First-principles data

r²SCAN gives Co1 Ni1 (space group R-3m) a maximum local magnetic moment of 1.97 μB, a magnetization of 1.41 T, a spin polarization ratio at the Fermi energy (absolute value) of 74 % and a lowest energy among non-FM spin configurations, referenced to FM of 94 meV per magnetic atom. Experimentally, Co1 Ni1 (alloy, Fm-3m) has an ordered moment of 1.8 μB (for Co, neutron diffuse scattering). Experimentally, Co1 Ni1 (Fm-3m) has a saturation moment per atom of 1.2 μB (extrapolated to 0 K and infinite field, magnetic induction).
r²SCAN gives Ca1 F6 Sn1 (space group Fm-3m) a calculated E_g^dir of 6.67 eV.
r²SCAN predicts that L11 CoPt (space group R-3m) has an enthalpy of formation of -0.05 eV atom⁻¹. Experiment gives CoPt (P4/mmm) a formation enthalpy of -25 kJ/mol (thermochemical compilation).
r²SCAN predicts that K1 Li1 S1 (space group P4/nmm) has a magnetic moment of 0.00 μ_B/atom.
Boltzmann equation in r²SCAN predicts that calcite-type ScBO3 (space group R-3c) has a directionally averaged lattice contribution to the thermal conductivity at 300 K (DFT, r2SCAN) of 17.9 W/(m K), a κ_L anisotropy (max/min) at 300 K from the r²SCAN phonon BTE of 1.07, a lattice thermal conductivity along the least conductive direction at 300 K (BTE, r2SCAN) of 17.16 W/(m K) and a mean phonon Γ/ω at 300 K (r2SCAN BTE) of 1.1 %. Experimentally, it has a thermal conductivity of 23 W/(m K) (along c, 300 K, absolute steady-state longitudinal heat flow).
r²SCAN+rVV10 predicts that monoclinic NaSbS2 has a magnetic moment of 0.00 μ_B/atom.
r²SCAN+D4 predicts that I1 O1 Y1 (space group C2/m) has a magnetic moment of 0.00 μ_B/atom.
r²SCAN+rVV10, harmonic gives ZrRhSb (space group F-43m) a max. phonon freq. (r2SCAN) of 250 cm-1, a r2SCAN most negative phonon frequency (0 if no imaginary modes) of 0 cm-1, a lowest Γ-point optical phonon frequency (r2SCAN, negative if imaginary) of 187 cm-1, an average vibrational frequency of Sb (r2SCAN) of 153 cm-1 and a 1D u_rms(Sb) at 298 K (r2SCAN+rVV10) of 0.064 Å.
HSE predicts that I1 O1 Sc1 (space group P4/nmm) has a calculated E_g^dir of 3.77 eV.
r²SCAN+rVV10 predicts that Ca2SbBr (space group R-3m) has a magnetic moment of 0.00 μ_B/atom.
r²SCAN predicts that Mg3 Zn1 (space group P6_3/mmc) has an enthalpy of formation of -0.04 eV atom⁻¹.
r²SCAN predicts that Ag1 Cd1 La1 P2 (space group P3m1) has a high-frequency dielectric constant of 13.24, a min ω_opt(Γ) of 69 cm-1 and a maximum phonon frequency ω_max at Γ (with NAC) of 290 cm-1.